First-principles data

tetragonal ordered Mg0.2Cd0.8O in I-4, #82 by HSE -> calculated widest gap near the Fermi level 1.639 eV, calculated gap between filled and empty levels 1.639 eV
KP2BiS6 in P21 by HISS -> calculated widest gap near the Fermi level 3.520 eV, calculated gap between filled and empty levels 3.520 eV [observed: band gap = 2.3 eV (powder, 295 K, UV-vis diffuse reflectance)]